How well do first-principles methods describe NdCuS2 (P21/c)?

Volume: calculated: DFT (PBE) 20.13 Å³/atom; r2SCAN+rVV10 19.64 Å³/atom; r2SCAN meta-GGA 19.93 Å³/atom; HSE06 hybrid DFT 19.99 Å³/atom | expt.: 19.83 Å³/atom (diffraction)